Simulation summary

According to HSE06, Ta6O (space group C2/m) has a calculated band gap of 0.00 eV.
According to PBEsol, Na2Li2BaP2 (space group R-3m) has a lowest optical phonon at the zone centre (negative if imaginary) of 82.33 cm⁻¹.
According to PBEsol, La3YBi4 (space group Cmmm) has a volume of 34.0 Å³/atom.
According to HSE06, TiRuO3 (space group R-3) has a mean electron effective mass of 1.19 m_e.
According to PBEsol, MgSiF6 (space group R-3) (remark: without LO-TO splitting) has a highest zone-center phonon frequency of 711 cm-1.
At the LDA level, CsLiHgSe2 (space group I-4m2) shows a formation energy of -0.96 eV/atom.
According to PET-MAD-S 1.6 (machine-learned potential), NaSrScF6 (space group P312) has a bulk modulus of 55 GPa.
According to AM05, Ga4AlN2P3 (space group R3m) has a calculated band gap of 0.00 eV.
At the optPBE-vdW level, ScAg2Si2 (space group I4/mmm) shows a lowest optical phonon at the zone centre (negative if imaginary) of 67.53 cm⁻¹.
At the r2SCAN level, Pd5InGe (space group P4/mmm) shows a volume of 16.1 Å³/atom.
At the N12-SX level, NaRa2O6Br (space group Fm-3m) (-1.5% (001) biaxial strain) shows a lowest optical phonon at the zone centre (negative if imaginary) of 90.31 cm⁻¹.
According to LDA, BaRu2C2 (space group I4/mmm) has a density of states within about 0.2 eV of the Fermi level of 0.467 states/eV per atom.
At the AM05 level, LiAuO2 (space group Cmcm) (remark: doubtful) shows a hole mass (harmonic mean over directions) of 1.796 m_e.
According to PBEsol, SnHfSiGeO7 (space group P1) has a lowest optical phonon at the zone centre (negative if imaginary) of 63.87 cm⁻¹, a mean electronic relative permittivity of 4.314 and a long-wavelength refractive index (mean over directions) of 2.077.
According to optB86b-vdW, Ni3In2Ge (space group P6/mmm) has a density of states within about 0.2 eV of the Fermi level of 0.560 states/eV per atom.
According to HSE06, famatinite Cu3SbS4 (+0.8% (100) biaxial strain) has an energy relative to the unstrained cell of 0.641 meV/atom and a mean in-plane stress, positive in tension of 0.646 GPa.
According to HSE06, TaWN (space group P4/nmm) has a formation energy of -0.79 eV/atom.
At the PBEsol level, cubic spinel CdIn2O4 (-1.2% (111) biaxial strain) shows a volume of 13.7 Å³/atom. In the lab, unstrained CdIn2O4 (Fd-3m) shows a volume of 13.75 Å³/atom (diffraction).
At the r2SCAN level, CaMg2CdO4 (space group Cmmm) (remark: without LO-TO splitting) shows a highest zone-center phonon frequency of 585 cm-1.
At the GAM level, cubic antiperovskite Sr3NSb (-3% (001) biaxial strain, out-of-plane dimension fixed) shows an energy relative to the unstrained cell of 20.89 meV/atom and a mean in-plane stress, positive in tension of -3.631 GPa.
At the HISS level, Pb2SnSTe2 (space group P3m1) (at 3 GPa) shows a calculated smallest direct gap of 0.623 eV.
At the PBEsol level, YPd2Al3 (space group P6/mmm) (-1.5% biaxial strain in the (10-10) plane) (remark: without LO-TO splitting) shows a highest zone-center phonon frequency of 472 cm-1.
According to PBEsol, SrSnS2 (space group Cm) (on the lattice of SrSnSe2) has a calculated band gap of 0.69 eV.
According to r2SCAN, Hg3Zn3Se4Te2 (space group Cm) (at 1.5 GPa) has a longest distance from Zn to its first shell of neighbours of 2.636 Å and a change in volume of -2.704 %.